Calculated properties

Calculations on Ti$_{4}$CrNbSi$_{2}$C$_{8}$ (space group Pm, No. 6) with HSEsol yield a D(E) averaged from about 0.4 eV below to about 0.4 eV above E$_{F}$ of 0.102 states/eV per atom, a spin polarisation in the vicinity of the Fermi level of 59.25 % and a maximum atom-resolved spin moment of 2.167 Bohr magnetons.
Calculations on CoMnCaBaO$_{5}$ (space group I4/mmm, No. 139) (+1% uniaxial strain parallel to [001]) with optPBE-vdW yield a net spin moment of 0.54 μ_B/atom.
With r²SCAN, we obtain for In$_{4}$AuPdLa$_{12}$ (space group P$\bar{6}$2m, No. 189) (-0.75% (0001) biaxial strain) an a-axis length of 9.025 Å, a c-axis lattice parameter of 8.138 Å, a crystallographic density D$_{x}$ of 7.028 g/cm³, a mean NN distance of 3.231 Å, a shortest In nearest-neighbour distance of 3.393 Å and a distance from In to its farthest first-shell neighbor of 3.733 Å.
Calculations on hexagonal NaPuCO5 (space group P63/mmc, No. 194) (+3.6% isotropic strain within the (11-20) plane) with PBE0 yield a net spin moment of 0.38 μ_B/atom.
Calculations on FeCaAs$_{2}$O$_{6}$ (space group R3, No. 146) with OFR2 yield a net spin moment of 0.40 μ_B/atom.
Calculations on PdNi$_{2}$Co (space group P4/mmm, No. 123) with r²SCAN yield a D(E) averaged from about 0.2 eV below to about 0.2 eV above E$_{F}$ of 0.907 states/eV per atom, a Fermi-surface average of v$_{F}$ of 3.691 10⁵ m/s, a spin polarisation in the vicinity of the Fermi level of -66.59 % and a maximum atom-resolved spin moment of 2.052 Bohr magnetons.
With MGGAC, we obtain for NbSSe (space group P3m1, No. 156) a D(E) averaged from about 0.2 eV below to about 0.2 eV above E$_{F}$ of 0.945 states/eV per atom.
With PBEsol+SOC, we obtain for TaZr$_{3}$Ge$_{2}$ (space group P$\bar{3}$m1, No. 164) a calculated electronic band gap of 0.00 eV.
With PBEsol, we obtain for AgCuSc$_{2}$O$_{4}$ (space group P$\bar{6}$m2, No. 187) (remark: doubtful) a hole effective mass (harmonic mean over directions) of 6.257 m0.
Calculations on Mg$_{4}$BeSe$_{5}$ (space group I$\bar{4}$, No. 82) with PET-OMAD-S (machine-learned potential) yield an arithmetic mean of the Voigt and Reuss shear moduli of 18.32 GPa, a Hill Young's modulus E$_{H}$ of 49.00 GPa, a single-crystal elastic constant C11 of 70.12 GPa, a single-crystal elastic constant C12 of 37.47 GPa, a single-crystal elastic constant C13 of 42.82 GPa and a single-crystal elastic constant C33 of 66.75 GPa.
With TASK, we obtain for Mo$_{2}$Y$_{2}$O$_{7}$ (space group Fd$\bar{3}$m, No. 227) (+2% (001) biaxial strain) a net spin moment of 0.36 μ_B/atom.
With PBEsol, we obtain for MnLa$_{2}$CdO$_{6}$ (space group R$\bar{3}$, No. 148) a maximum atom-resolved spin moment of 2.508 Bohr magnetons.
Calculations on Cs5AuO2Te (space group P4/mmm) (+1.5% uniaxial strain along [001], other dimensions held) with r²SCAN (remark: doubtful) yield a m$_{e}$* of 1.06 m0.
With MACE-MPA-0 (machine-learned potential), we obtain for Nb$_{2}$La$_{5}$O$_{12}$ (space group C2/m, No. 12) (+1.5% uniaxial strain parallel to [100]) an elastic strain energy of 1.583 meV/atom and a uniaxial stress σ (positive in tension) of 2.175 GPa.
Calculations on Gd6CoTe2 (space group P-62m) (-2% uniaxial strain along [0001]) with HSE06 (remark: doubtful) yield a net spin moment of 5.15 μ_B/atom.
Calculations on C$_{9}$H$_{6}$AuClN$_{3}$PS$_{3}$ (space group P$\bar{1}$, No. 2) (at 6 GPa) with r2SCAN+D4 yield an atomic volume of 11.0 Å³ per atom. As measured, C9H6AuClN3PS3 (P-1) at ambient pressure has a volume of 14.03 Å³/atom (100 K, diffraction).
With PBEsol, we obtain for MoN (space group P6$_{3}$/mmc, No. 194) a D(E) averaged from about 0.2 eV below to about 0.2 eV above E$_{F}$ of 0.376 states/eV per atom, an arithmetic mean of the Voigt and Reuss shear moduli of 227.6 GPa, a Hill Young's modulus E$_{H}$ of 569.8 GPa, a single-crystal elastic constant C11 of 640.3 GPa, a single-crystal elastic constant C12 of 233.3 GPa and a single-crystal elastic constant C13 of 227.1 GPa. When MoN (P63mc) is measured, the shear modulus is 190 GPa (ultrasonic sound velocities).
With rVV10, we obtain for IrMnO$_{4}$ (space group P2/m, No. 10) (-2% (100) biaxial strain) a D(E) averaged from about 0.2 eV below to about 0.2 eV above E$_{F}$ of 0.511 states/eV per atom, a spin polarisation in the vicinity of the Fermi level of 51.80 %, a maximum atom-resolved spin moment of 2.570 Bohr magnetons, an elastic strain energy of 9.291 meV/atom and an average in-plane stress (tensile positive) of -6.411 GPa.
Calculations on C$_{3}$H$_{3}$BrN$_{2}$O$_{3}$ (space group P2$_{1}$/m, No. 11) (-1% (001) biaxial strain) with HSE06+D3 yield a calculated minimum direct band gap of 4.271 eV, an elastic strain energy of 0.418 meV/atom and an average in-plane stress (tensile positive) of -0.160 GPa.
Calculations on Ge4Se3Te (space group Pm) with GW (G₀W₀@r2SCAN) yield a calculated minimum direct band gap of 1.022 eV.
With v2-sregTM, we obtain for GaCd$_{3}$Sr$_{4}$ (space group Pmm2, No. 25) a D(E) averaged from about 0.2 eV below to about 0.2 eV above E$_{F}$ of 0.900 states/eV per atom.
With SevenNet-l3i5 (machine-learned potential), we obtain for VCrC (space group P-31m) a bulk modulus K of 239 GPa.
With HSE06+D3, we obtain for C10H6Te2 (space group P-1) (-3.6% biaxial strain in the (001) plane) an atomic volume of 12.4 Å³ per atom. In experiments on unstrained C10H6Te2 (P-1), the volume is 13.11 Å³/atom (298 K, diffraction).
With PBEsol, we obtain for CaNO2Ta (space group P4/mmm) a ΔE$_{f}$ of -2.38 eV atom⁻¹.
Calculations on ZnPd$_{3}$Y$_{2}$Si$_{4}$ (space group P$\bar{4}$m2, No. 115) with HSE06 yield a D(E) averaged from about 0.2 eV below to about 0.2 eV above E$_{F}$ of 0.241 states/eV per atom.
With mTASK, we obtain for a sheet of In2Si2P3Br3 (remark: doubtful) a CBM depth below vacuum of 3.25 eV.
Calculations on OsLiF$_{6}$ (space group R$\bar{3}$, No. 148) with LDA yield a net spin moment of 0.38 μ_B/atom.
With AM05, we obtain for BiGaS$_{4}$ (space group Cmmm, No. 65) (remark: doubtful: it includes the strain energy of another functional's geometry) a ΔE$_{f}$ of 0.05 eV atom⁻¹.
With PBEsol, we obtain for PbCdAg$_{2}$S$_{3}$Te (space group Cm, No. 8) a ΔE$_{f}$ of -0.19 eV atom⁻¹.
Calculations on Pt$_{5}$Fe (space group P4/mmm, No. 123) (spiral magnetic structure, 120° turn angle) with PBEsol yield a D(E) averaged from about 0.4 eV below to about 0.4 eV above E$_{F}$ of 1.304 states/eV per atom, a maximum atom-resolved spin moment of 2.841 Bohr magnetons and an energy referenced to the calculation started from parallel spins of 97.65 meV per Fe atom.
With MACE-MPA-0 (machine-learned potential), we obtain for Pd$_{2}$ZrMg (space group Cmmm, No. 65) a relative energy E$_{rel}$ (reference: P4/mmm ordering) of 23.89 meV/atom.
Calculations on SnLi$_{2}$F$_{6}$ (space group R3, No. 146) (at the lattice parameters of Li$_{2}$PbF$_{6}$) with PBEsol yield a mean Sn-site bond distance (CN = 6) of 1.995 Å.